{"formula": "monoclinic AuMgO2", "sg": "C2/m, #12", "xc": "DFT-HSE06", "computed smallest direct gap [eV]": 1.952}
{"formula": "KIrS2", "sg": "R3m", "case": "+3% uniaxial strain along [0001], other dimensions held", "xc": "evGW@r2SCAN", "computed smallest direct gap [eV]": 2.373}
{"formula": "orthorhombic ordered Sc0.8In0.2N", "sg": "Immm, #71", "xc": "DFT-HSE06", "computed smallest direct gap [eV]": 1.886}
{"formula": "tetragonal ordered KI0.25Cl0.25Br0.5", "sg": "I-4, #82", "case": "+1.5% isotropic strain within the (001) plane", "xc": "GW (G0W0@r2SCAN)", "computed smallest direct gap [eV]": 6.829}
{"formula": "N2O", "sg": "Pnma", "case": "at 1 GPa", "xc": "r2SCAN+D3(BJ)", "computed smallest direct gap [eV]": 6.411}
{"formula": "KBaSeCl", "sg": "P4/mmm", "xc": "DFT-r2SCAN", "computed smallest direct gap [eV]": 2.740}
{"formula": "monoclinic FLiO3Te", "sg": "C2/m, #12", "xc": "rev-vdW-DF2", "computed smallest direct gap [eV]": 2.443}
{"formula": "trigonal ordered In0.25Ga0.75Se0.875S0.125", "sg": "P3m1, #156", "case": "+1% isotropic strain within the (0001) plane", "xc": "HSE06+D3(BJ)", "computed smallest direct gap [eV]": 1.325, "energy relative to the unstrained cell [meV/atom]": 1.762, "mean in-plane stress, positive in tension [GPa]": 1.138}
{"formula": "BaPbLu4O8", "sg": "Amm2", "case": "+1.5% biaxial strain in the (001) plane", "xc": "DD-PBE0+SOC", "computed smallest direct gap [eV]": 4.455}
{"formula": "orthorhombic AgCNO", "sg": "Cmcm, #63", "case": "+1.6% isotropic strain within the (010) plane", "xc": "rVV10", "computed smallest direct gap [eV]": 2.063}
{"formula": "trigonal BiK3O9Ta2", "sg": "P-3m1, #164", "case": "+2.25% isotropic strain within the (0001) plane", "xc": "HISS", "computed smallest direct gap [eV]": 4.159, "energy relative to the unstrained cell [meV/atom]": 14.56, "mean in-plane stress, positive in tension [GPa]": 7.869}
{"formula": "trigonal AlIn2N3", "sg": "P-3m1, #164", "case": "(0001) biaxial strain, ε∥ = -2.4%, ε⊥ = 0", "xc": "DFT (LDA)", "computed smallest direct gap [eV]": 1.434}
{"formula": "monoclinic CaMg3Se4", "sg": "Cm, #8", "case": "at a pressure of 2 GPa", "xc": "GW (G0W0@r2SCAN)", "computed smallest direct gap [eV]": 3.465}
{"formula": "monoclinic ordered TlGaSTe0.5Se0.5", "sg": "Pm, #6", "xc": "DFT-HSE06", "computed smallest direct gap [eV]": 1.383}
{"formula": "NaAsS2", "sg": "R-3m", "case": "on the lattice of NaAsSe2", "xc": "r2SCANh", "computed smallest direct gap [eV]": 2.282, "observed": "unstrained NaAsS2 (P21/c): band gap 2.23 eV"}
{"formula": "rhombohedral S2Zr", "sg": "R-3m, #166", "case": "(0001) biaxial strain, ε∥ = +3%, ε⊥ = 0", "xc": "HSE06+D3(BJ)", "computed smallest direct gap [eV]": 2.337}
{"formula": "BaMgPF", "sg": "P4/nmm", "xc": "DSH", "computed smallest direct gap [eV]": 3.005}
{"formula": "c-N4Zr3", "case": "+1% isotropic strain within the (110) plane", "xc": "DFT-PBEsol", "computed smallest direct gap [eV]": 0.670, "observed": "unstrained N4Zr3 (cubic (c-N4Zr3), I-43d): band gap 1.6 eV"}
{"formula": "rhombohedral AsCdGaS", "sg": "R3m, #160", "xc": "DFT-HSE06", "computed smallest direct gap [eV]": 1.411, "hole mass (harmonic mean over directions) [m_e]": 0.172}
{"formula": "hexagonal AgRbTe", "sg": "P63/mmc, #194", "xc": "evGW@r2SCAN", "computed smallest direct gap [eV]": 1.525}
{"formula": "rhombohedral ordered Mg0.2Zn0.8Se0.4Te0.6", "sg": "R3m, #160", "case": "constrained to the MgCd4Se2Te3 lattice", "xc": "DFT-HSE06", "computed smallest direct gap [eV]": 1.019}
{"formula": "CaCd2ZnS4", "sg": "R3m", "xc": "DFT-HSE06", "computed smallest direct gap [eV]": 2.434}
{"formula": "In3Ga2As5", "sg": "R3m", "case": "on the lattice of In3Ga2P5", "xc": "HISS", "computed smallest direct gap [eV]": 1.264}
{"formula": "rhombohedral AuTe2Y", "sg": "R-3m, #166", "xc": "DFT-PBEsol", "computed smallest direct gap [eV]": 1.130}
{"formula": "monoclinic ordered YAl0.5In0.5O3", "sg": "Cm, #8", "xc": "DFT-PBEsol", "computed smallest direct gap [eV]": 2.762}
{"formula": "trigonal Cu3S5Sc3Se", "sg": "P31m, #157", "xc": "DFT-HSE06", "computed smallest direct gap [eV]": 1.202}
{"formula": "monoclinic BiGaO3", "sg": "Cm, #8", "case": "at a pressure of 12 GPa", "xc": "HISS", "remark": "doubtful: the cell may not be fully relaxed", "computed smallest direct gap [eV]": 4.288}
{"formula": "tetragonal Cl2Na", "sg": "I4/mmm, #139", "xc": "DFT-HSE06", "computed smallest direct gap [eV]": 4.301}
{"formula": "Bi3AlTe6", "sg": "R3m", "xc": "r2SCAN+D4", "computed smallest direct gap [eV]": 0.952}
{"formula": "Al3As2Sb", "sg": "P3m1", "xc": "r2SCAN0", "computed smallest direct gap [eV]": 2.426}
{"formula": "tetragonal AsMgNaO4", "sg": "I-4, #82", "xc": "HSE12s", "computed smallest direct gap [eV]": 6.374}
{"formula": "tetragonal GeHf2N4", "sg": "I-42d, #122", "xc": "DFT-HSE06", "computed smallest direct gap [eV]": 2.733}